C14 YMg2 (space group P63/mmc) by r²SCAN => shear modulus 27 GPa, Young's modulus 67 GPa
ordered ZrIn0.8Al0.2 (space group P4/mmm) by r²SCAN => shear modulus 57 GPa, Young's modulus 144 GPa
Sn2TlSe3 (space group Immm) by r2SCAN+rVV10 => shear modulus 17 GPa, Young's modulus 46 GPa
Cu6CaGe2 (space group P4/mmm) by r²SCAN => shear modulus 45 GPa, Young's modulus 119 GPa
Ti2Cr4O9 (space group Cc) by r2SCAN+U => shear modulus 85 GPa, Young's modulus 225 GPa
C49 TiSi2 (space group Cmcm) by PBEsol => shear modulus 116 GPa, Young's modulus 274 GPa; vs experimental value: TiSi2 (C49, Cmcm): Young's modulus 142 GPa (film, wafer curvature); TiSi2 (Fddd): shear modulus 116.9 GPa (single crystal, Hill average of Nakamura's measured elastic constants)
Pb2P2Se6 (space group P21/c) by r2SCAN+rVV10 => shear modulus 16 GPa, Young's modulus 41 GPa
InY2 (space group P63/mmc) by r²SCAN => shear modulus 30 GPa, Young's modulus 76 GPa